KSbS2 [C2/c], (001) surface, 11.9 Å film by HSE06@PBE -> CBM depth below vacuum 3.08 eV
Pt4SeS7, Br incorporated on the S sublattice (BrS) (site 1 of 3) in a sheet, site fraction 1/21 by HSE06 (remark: doubtful) -> CBM depth below vacuum 4.88 eV
SnSiS2Se2 [Pm], ultrathin sheet, 1 monolayer by optB88-vdW (remark: doubtful) -> CBM depth below vacuum 5.75 eV
CaF2, (010) thin film, around 8 angstroms thick, outermost fluorine swapped out for chlorine by LDA -> CBM depth below vacuum 3.90 eV
cubic diamond (C), (110) surface plane, slab thickness 6.3 Å, H-passivated by PBEsol -> CBM depth below vacuum 1.05 eV
Ge2SSe [Pmc21], ultrathin sheet, 3-layer stack by HSE06@PBE (remark: doubtful) -> CBM depth below vacuum 3.23 eV
tetragonal LaOBiS2, ultrathin sheet, 1 monolayer by PBE+D3(BJ) -> CBM depth below vacuum 4.25 eV
HfSSe [P21/m], sheet, 2 layers by PBE+D3(BJ) -> CBM depth below vacuum 5.09 eV
α-cristobalite SiO2 [P41212], (001) surface, 8.9 Å film by RPBE -> CBM depth below vacuum 4.43 eV [lab value: SiO2 (amorphous): electron affinity 0.9 eV (300 K, approximate)]
K2BiSbTe4 [C2/m], (010) surface, 11.2 Å film by PBE -> CBM depth below vacuum 3.18 eV
Si(110) slab, slab thickness 5.8 Å, H-passivated by HSE06 -> CBM depth below vacuum 3.10 eV
GaN(10-10) slab, d_slab = 8.4 Å by HSE06@PBE -> CBM depth below vacuum 3.87 eV [lab value: electron affinity 4.06 eV ((10-10) face, scanning tunnelling spectroscopy in vacuum)]